## cobalt silver antimonide CoAgSb$_4$ (P2$_1$/c)
PBE results
volume per atom: 23.2 Å³/atom

## Fe$_3$Co$_2$Mn intermetallic (Cmmm)
revPBE results
DOS within ~0.2 eV of E$_F$: 0.741 states/eV per atom
spin polarization around the Fermi energy: 29.53 %
largest on-site spin moment: 2.656 Bohr magnetons

## Ba$_2$OS (R-3m), +1% (0001) biaxial strain
PBEsol results
calculated E$_g$: 1.97 eV

## zirconium chromium nitride ZrCrN$_2$ (P4/mmm)
r²SCAN results
E$_f$: -1.32 eV/atom

## rock-salt ZrC (Fm-3m), +4.5% uniaxial strain along [001]
RPBE results
volume per atom: 13.6 Å³/atom
experimental value: unstrained ZrC (Fm-3m): volume 12.98 Å³/atom (298 K, diffraction)

## Sn$_3$CO$_8$ (C2)
PBE results
orientationally averaged effective hole mass (harmonic average): 3.106 m0

## FePtAuNi intermetallic (Pmmm), keeping the FePtPdNi lattice
PBE results
magnetic moment per atom: 1.04 Bohr magnetons per atom

## Ag (Fm-3m)
SevenNet-0 (machine-learned potential) results
volume per atom: 18.1 Å³/atom
experimental value: volume 17.06 Å³/atom (diffraction)